{"compound": "AlGaPbTe4", "space_group": "No. 23", "method": "MACE-MPA-0 (machine-learned potential)", "remark": "without LO-TO splitting", "highest-frequency Γ mode without LO–TO splitting [1/cm]": 282}
{"compound": "layered hexagonal AlN", "system": "uniaxially strained by +2.4% along [0001]", "method": "DFT-PBE", "remark": "without LO-TO splitting", "highest-frequency Γ mode without LO–TO splitting [1/cm]": 693, "expt.": "AlN (F-43m): highest zone-centre phonon 646 cm⁻¹ (film, infrared spectroscopic ellipsometry)"}
{"compound": "BrCl2Na3", "space_group": "No. 187", "system": "(0001) in-plane biaxial strain of -1.5%", "method": "DFT-PBEsol", "remark": "without LO-TO splitting", "highest-frequency Γ mode without LO–TO splitting [1/cm]": 247}
{"compound": "3R-WS2", "space_group": "R3m", "system": "+1% biaxial strain in the (10-10) plane", "method": "optB88-vdW", "remark": "without LO-TO splitting", "highest-frequency Γ mode without LO–TO splitting [1/cm]": 422, "expt.": "WS2 (P63/mmc): highest zone-centre phonon 438 cm⁻¹ (at 300 K, by infrared reflectance, on a pressed pellet)"}
{"compound": "C15 Laves phase TaV2", "system": "(001) in-plane biaxial strain of +3.6%", "method": "DFT (r2SCAN)", "remark": "without LO-TO splitting", "highest-frequency Γ mode without LO–TO splitting [1/cm]": 348}
{"compound": "LiNbO3", "space_group": "P4mm", "system": "+3.38% shear strain between [001] and [110]", "method": "MACE-MPA-0 (machine-learned potential)", "remark": "without LO-TO splitting", "highest-frequency Γ mode without LO–TO splitting [1/cm]": 740, "expt.": "unstrained LiNbO3 (R-3): highest zone-centre phonon 738 cm⁻¹ (powder, Raman scattering)"}
{"compound": "LaPtBi", "space_group": "F-43m", "system": "on the lattice of LuPtBi", "method": "DFT-PBE", "remark": "without LO-TO splitting", "highest-frequency Γ mode without LO–TO splitting [1/cm]": 159}
{"compound": "2H delafossite CuInO2", "system": "uniaxially strained by +2% along [0001]", "method": "DFT-PBEsol", "remark": "without LO-TO splitting", "highest-frequency Γ mode without LO–TO splitting [1/cm]": 681, "expt.": "unstrained CuInO2 (3-layer polytype, R-3m): highest zone-centre phonon 678 cm⁻¹ (powder, Raman)"}
{"compound": "IrPd3", "space_group": "No. 221", "method": "SevenNet-l3i5 (machine-learned potential)", "remark": "without LO-TO splitting", "highest-frequency Γ mode without LO–TO splitting [1/cm]": 191}
{"compound": "InS", "space_group": "No. 187", "method": "PET-MAD-S 1.6+D3(BJ) (machine-learned potential)", "remark": "without LO-TO splitting", "highest-frequency Γ mode without LO–TO splitting [1/cm]": 304, "expt.": "InS (Pnnm): highest zone-centre phonon 317.6 cm⁻¹ (single crystal, 300 K, Raman scattering)"}
{"compound": "NiFe", "space_group": "Pm-3m", "method": "DFT-PBE", "remark": "without LO-TO splitting", "highest-frequency Γ mode without LO–TO splitting [1/cm]": 207}
{"compound": "Mg3PSb", "space_group": "No. 156", "method": "DFT-PBEsol", "remark": "without LO-TO splitting", "highest-frequency Γ mode without LO–TO splitting [1/cm]": 303}